{"compound": "HfMo2", "space_group": "Fd-3m", "method": "DFT (PBEsol)", "density [g/cm³]": 11.69, "mean distance to the nearest neighbour [Å]": 2.802, "lattice constant a [Å]": 7.494, "mean distance from the Mo site to its 6 nearest neighbours [Å]": 2.650, "observed": "a = 7.545 Å (diffraction); HfMo2 (phase not stated): density = 11.5 g/cm³ (approximate)"}
{"compound": "CuSnO2", "space_group": "P4mm", "method": "r2SCAN meta-GGA", "density of states within about 0.2 eV of the Fermi level [states/eV per atom]": 0.349, "mean Fermi velocity [10⁵ m/s]": 3.901}
{"compound": "2H Cu3Al martensite", "method": "DFT (PBEsol)", "density of states within about 0.2 eV of the Fermi level [states/eV per atom]": 0.323}
{"compound": "CuGaCr4S8", "space_group": "F-43m", "system": "-2% [111] uniaxial strain", "method": "DFT (PBE)", "remark": "doubtful", "mean transverse strain [%]": 0.505}
{"compound": "MoC", "space_group": "Fm-3m", "system": "on the lattice of VC", "method": "DFT-LDA", "remark": "doubtful", "mean Fermi velocity [10⁵ m/s]": 7.004}
{"compound": "Cs3Ta2NbO9", "space_group": "P-3m1", "method": "SevenNet-l3i5 (machine-learned potential)", "lowest optical phonon at the zone centre (negative if imaginary) [cm⁻¹]": -267.1}
{"compound": "Sb2S3", "system": "atomically thin sheet", "method": "PBEsol+D3", "remark": "without LO-TO splitting", "top optical phonon [cm⁻¹]": 296}
{"compound": "WMo2", "space_group": "Fmmm", "system": "+1% [010] uniaxial strain", "method": "EAM (force field)", "energy relative to the unstrained cell [meV/atom]": 1.677, "uniaxial stress, positive in tension [GPa]": 3.415}